First-principles data

When Cu2MgSnTe4 in I-4, no. 82 is calculated with r2SCAN+rVV10, the heat of formation is -0.4 eV atom⁻¹.

We ran DFT-r2SCAN on Nb3Sc2Si3 in Cmcm, no. 63 and found that its heat of formation is -0.7 eV atom⁻¹.

When Au6CaSi2 in P4/mmm, no. 123 is calculated with DFT-r2SCAN, the heat of formation is -0.3 eV atom⁻¹.

We ran DFT-HSE06 on KScTe2 in R-3m, no. 166 and found that its heat of formation is -1.5 eV atom⁻¹.

When BaIn3Sn2 in P-3m1, no. 164 is calculated with r2SCAN+rVV10, the heat of formation is -0.4 eV atom⁻¹.

We ran r2SCAN+rVV10 on LaBiTe in Pnma and found that its heat of formation is -1.4 eV atom⁻¹.

When Cu2Se3SiTeZn in P1, no. 1 is calculated with r2SCANh, the heat of formation is -0.5 eV atom⁻¹.

When Co5GeMn6 in Cmmm, no. 65 is calculated with DFT-r2SCAN, the heat of formation is -0.2 eV atom⁻¹.

We ran DFT-r2SCAN on MgO4Te in P2_1/c, no. 14 and found that its heat of formation is -1.8 eV atom⁻¹.

We ran DFT-r2SCAN on GeMnSc in P-62m, no. 189 and found that its heat of formation is -0.7 eV atom⁻¹.

We ran PBE0 on Li2PbHfF8 in I-4 and found that its heat of formation is -3.3 eV atom⁻¹.

When LaVO4 in I41/a is calculated with r2SCAN+rVV10, the heat of formation is -3.3 eV atom⁻¹.

When Sc5SiSe5 in Cm is calculated with DFT-r2SCAN, the heat of formation is -1.7 eV atom⁻¹.

When Cd2MgTe4Zn in I-42m, no. 121 is calculated with DFT-r2SCAN, the heat of formation is -0.7 eV atom⁻¹.

We ran r2SCAN+rVV10 on Ag2Mg2TeO6 in C2/m and found that its heat of formation is -1.6 eV atom⁻¹.

When Cs2Te in Pnma is calculated with HSEsol, the heat of formation is -1.1 eV atom⁻¹. Experimentally, Cs2Te (Pnma) has a formation enthalpy of -363 kJ/mol (at 298.15 K, by solution calorimetry).

We ran DFT-r2SCAN on Cd3Mn2Te5 in I-4m2, no. 119 and found that its heat of formation is -0.6 eV atom⁻¹.

When InS3Sb in Pnma, no. 62 is calculated with r2SCAN+rVV10, the heat of formation is -0.6 eV atom⁻¹.

We ran DFT-r2SCAN on Ca3O7Ti2 in Cmcm, no. 63 and found that its heat of formation is -3.4 eV atom⁻¹. As measured, Ca3O7Ti2 (Cmc21) has a formation enthalpy of -3950.5 kJ/mol, or -3.412 eV/atom (298 K).

When HfSiV in P4/nmm, no. 129 is calculated with DFT-r2SCAN, the heat of formation is -0.8 eV atom⁻¹.

When magnesium sesquicarbide (Mg2C3) in C2/m, no. 12 is calculated with DFT-r2SCAN, the heat of formation is 0.1 eV atom⁻¹. When Mg2C3 (Pnnm) is measured, the formation enthalpy is 79.5 kJ/mol, or 0.165 eV/atom (298 K).

We ran DFT-r2SCAN on Ga2Ge2O7 in C2/c, no. 15 and found that its heat of formation is -1.9 eV atom⁻¹.

When C4HfTi3 in Pm-3m, no. 221 is calculated with DFT-r2SCAN, the heat of formation is -1.0 eV atom⁻¹.

We ran DFT-r2SCAN on Ho4PtCu3 in Pm and found that its heat of formation is -0.6 eV atom⁻¹.